Computed values

YBiO4 (yttrium bismuth oxide) in P2/c, #13; r2SCAN+rVV10; volume: 13 Å³ per atom
Ag3PSe4 in P21212; r2SCAN+rVV10; volume: 25 Å³ per atom
Tl2CdTaS2 in R3m; r2SCAN+rVV10; volume: 23 Å³ per atom
Cs2RbGaOS2 in P2_1/c, #14; r2SCAN; volume: 30 Å³ per atom
ordered CdSe0.5S0.5 in R3m, #160; r2SCAN; volume: 27 Å³ per atom
Ni(OH)2 in P-3m1, #164; r2SCAN+U+rVV10; volume: 8 Å³ per atom; vs expt.: volume 7.80 Å³/atom (293 K, diffraction)
Ca2Mg(CO3)3 in Pnma, #62; r2SCAN; volume: 12 Å³ per atom
CrVON in Pmm2, #25; r2SCAN; volume: 9 Å³ per atom
SrMg2N2 in Pnma; HSE06; volume: 14 Å³ per atom
CuZnAsO4 in P3_1, #144; r2SCAN+U; volume: 14 Å³ per atom
YInTe2 in R-3m; r2SCAN; volume: 34 Å³ per atom
W-Ni-Ir compound W5NiIr4 in P4/m, #83; r2SCAN; volume: 15 Å³ per atom
ZnP2N4 in I-42d, #122; r2SCAN; volume: 10 Å³ per atom
La2IrO6 (lanthanum iridium oxide) in P2_1/c, #14; r2SCAN; volume: 15 Å³ per atom
K3Sr2P (potassium strontium phosphide) in P4/nmm, #129; r2SCAN; volume: 52 Å³ per atom
Sc4In2O9 (scandium indium oxide) in P-3c1, #165; HSE06; volume: 12 Å³ per atom
AcScO3 (actinium scandium oxide) in R-3c, #167; r2SCANh; volume: 14 Å³ per atom
Rb2LiYCl6 (rubidium lithium yttrium chloride) in Fm-3m, #225; r2SCAN+rVV10; volume: 27 Å³ per atom
sphene (CaTiSiO5) in C2/c, #15; r2SCAN+rVV10; volume: 11 Å³ per atom; vs expt.: volume 11.45 Å³/atom (diffraction)
Lu3AsSeS in Imm2, #44; r2SCAN+rVV10; volume: 21 Å³ per atom
ScTe3 (scandium telluride) in Cmcm, #63; PBEsol; volume: 27 Å³ per atom
Sc3HfN4 (scandium hafnium nitride) in Pm-3m, #221; r2SCAN; volume: 11 Å³ per atom
Bi3AsTe3 in P2_1/m, #11; r2SCAN+rVV10; volume: 33 Å³ per atom
HoMg2S3 (holmium magnesium sulfide) in P-3m1, #164; r2SCAN+rVV10; volume: 18 Å³ per atom